Simulation summary

PbFe₂HfO₆ (space group R3); PW91; net spin moment 0.00 μB/atom
alpha-SnO (space group P4/nmm), -1.5% biaxial strain in the (001) plane; PBE+D3; lowest q = 0 optical phonon frequency ν_opt (minus sign if imaginary) 105.6 1/cm
alpha-trigermanium tetranitride; DFT-PBEsol (remark: doubtful); harmonic average of the effective mass of holes over crystal directions 1.377 m₀
spinel MgGa2O4 (space group Fd-3m), at 6 GPa; DFT-PBEsol; volume 10.1 Å³/atom
InGaN2 (space group P3m1), at 9 GPa; WC; lowest q = 0 optical phonon frequency ν_opt (minus sign if imaginary) 98.90 1/cm
ScNbSiGe (space group Pmc21); SevenNet-l3i5 (machine-learned potential); formation energy per atom -0.64 eV per atom
K₄Cd₂CS₂ (space group P4/mmm); DFT-PBE; density of states within about 0.2 eV of the Fermi energy 0.511 states/eV per atom
L12 Pt3Mn (space group Pm-3m), on the lattice of Pt3Zn; DFT-PBE; net spin moment 1.10 μB/atom; vs measured: unstrained Pt3Mn (Cu3Au type, Pm-3m): saturation moment per atom = 1.03 μB (77 K)
Ba₂TaTiO₆ (space group P4/mmm); DFT (r2SCAN); volume 13.3 Å³/atom
SnSe, sheet, +1.2% biaxial strain in its plane; HSE06@PBE; ionization energy 4.75 eV
ordered Mg₀.₅Zn₀.₅O (space group P3m1), ordered, space group P3m1, 50% unlike pairs; hybrid DFT (HSE06) (remark: doubtful: it includes the strain energy of another functional's geometry); energy relative to the P3m1 ordering with 17% unlike pairs -4.623 meV/atom
PdCo₃GeSi (space group Pmma); MACE-MPA-0 (machine-learned potential); volume 12.3 Å³/atom
ordered ZnS₀.₅Se₀.₅ (space group P3m1), under biaxial strain of +1% in the (0001) plane; DFT (r2SCAN); lowest q = 0 optical phonon frequency ν_opt (minus sign if imaginary) 64.16 1/cm
tin monotelluride, two-dimensional (2D) nanosheet; PET-OMAD-S (machine-learned potential); in-plane ⟨Y_2D⟩ 36.26 N/m
trichromium silicide (space group Fm-3m); DFT (LDA) (remark: doubtful: it includes the strain energy of another functional's geometry); formation energy per atom -0.17 eV per atom; vs measured: Cr3Si (Pm-3n): formation enthalpy = -30 kcal/mol (298 K)
InGaAlP3 (space group Cm), -1.6% biaxial strain in the (100) plane; DFT (r2SCAN); electron effective mass 0.34 m₀
PbZnS₂ (space group R-3m); DFT (r2SCAN); computed lowest direct bandgap 1.344 eV
Mn3Co3Sn2 (space group P4mm), +2.25% uniaxial strain along [100]; DFT-PBEsol (remark: not the ground state); unit cell dimension c 7.053 angstrom; density ρ 9.098 g/cm3; average nearest-neighbor distance 2.565 angstrom; shortest Mn–X distance (X in the first shell) 2.529 angstrom; longest Mn bond length in the first coordination shell 2.738 angstrom; mean transverse normal strain -0.805 %
BaAl₂SnO₆ (space group R32); WC; computed band gap 0.28 eV
aluminum orthoniobate (space group P-4m2); DFT-PBEsol; lowest q = 0 optical phonon frequency ν_opt (minus sign if imaginary) 29.27 1/cm
R8 Ge (space group R-3), -0.75% biaxial strain in the (11-20) plane; DFT-PBE; density of states within about 0.2 eV of the Fermi energy 0.128 states/eV per atom
thallium bismuth ditelluride (space group R-3m); DFT (LDA); volume 33.2 Å³/atom
trigonal elemental selenium (space group P3₂21); PET-OMAD-S+D3(BJ) (machine-learned potential); volume 22.4 Å³/atom; vs measured: volume = 27.26 Å³/atom (diffraction)
Sn5CdO6 (space group Pm), on the lattice of Sn5ZnO6; r2SCAN+D3(BJ); average nearest-neighbor distance 2.159 angstrom; mean distance between the cadmium site and the 4 closest atoms 2.273 angstrom
SnGeBi4Se8, sheet, +0.5% biaxial strain in its plane; DFT (r2SCAN) (remark: doubtful: the gap is so narrow that the bands may be crossed or inverted); computed band gap 0.05 eV
Ba₂Ni₅Ge₄ (space group C2/m), under biaxial strain of -1.6% in the (010) plane; DFT (r2SCAN); volume 18.7 Å³/atom
orthorhombic ruthenium diboride, under biaxial strain of +0.8% in the (001) plane; DFT (r2SCAN); cell length a 2.894 angstrom; b lattice parameter 4.678 angstrom; unit cell dimension c 4.024 angstrom; density ρ 7.480 g/cm3; average nearest-neighbor distance 1.948 angstrom; shortest Ru–X distance (X in the first shell) 2.155 angstrom; vs measured: RuB2 (Pmmn): a = 2.866 Å (powder XRD, on the paper's own axes); unstrained RuB2 (Pmmn): density = 7.567 g/cm³ (X-ray)
BaAg₂O₂ (space group P-3m1); DFT-PBE; volume 18.1 Å³/atom
Pt₂CuAl₆ (space group I4/mmm), biaxially strained by +1.5% in the (001) plane, cell otherwise fixed; EAM (force field) (remark: without LO-TO splitting); highest-frequency Γ mode without LO–TO splitting 272 1/cm
GeSiN₂O (space group Cm), under biaxial strain of -0.5% in the (001) plane; PET-OMat-S (machine-learned potential) (remark: without LO-TO splitting); highest-frequency Γ mode without LO–TO splitting 969 1/cm
ordered Ta₀.₅Nb₀.₅ (space group Cmmm), lattice fixed to that of TaMo; DFT-PBE; bulk modulus 240 GPa
ordered PtSi₀.₂₅Ge₀.₇₅ (space group I4mm); DFT (r2SCAN); density of states within about 0.2 eV of the Fermi energy 0.163 states/eV per atom